Simulation summary

DFT (r2SCAN) predicts that Ba$_2$O$_6$TiZr (No. 225) has a volume of 13.7 Å³ per atom.

DFT-PBE gives rocksalt PbS (biaxially strained by -1% in the (001) plane) a volume of 26.6 Å³ per atom. When unstrained PbS (Fm-3m) is measured, the volume is 26.06 Å³/atom (250 K, diffraction).

DFT-PBEsol predicts that CaCs$_2$O$_{12}$V$_4$ (No. 123) has a volume of 17.4 Å³ per atom.

PET-OMat-S (machine-learned potential) gives SiTi (No. 65) a volume of 14.6 Å³ per atom.

TPSS predicts that BiO$_4$Ta (No. 119) (pressure: 5 GPa) has a volume of 15.5 Å³ per atom. Experimentally, BiO4Ta (Pnna) at ambient pressure has a volume of 13.72 Å³/atom (diffraction).

PET-OMat-S+D3(BJ) (machine-learned potential) gives Au$_4$BiIn (No. 146) (biaxially strained by -1.5% in the (0001) plane) a volume of 20.1 Å³ per atom.

SevenNet-l3i5+D3(BJ) (machine-learned potential) predicts that ScInAl2N4 (Pm) (+1% biaxial strain in the (100) plane) has a volume of 12.5 Å³ per atom.

rev-vdW-DF2 gives PY (No. 225) a volume of 22.6 Å³ per atom. In the lab, it shows a volume of 22.57 Å³/atom (diffraction).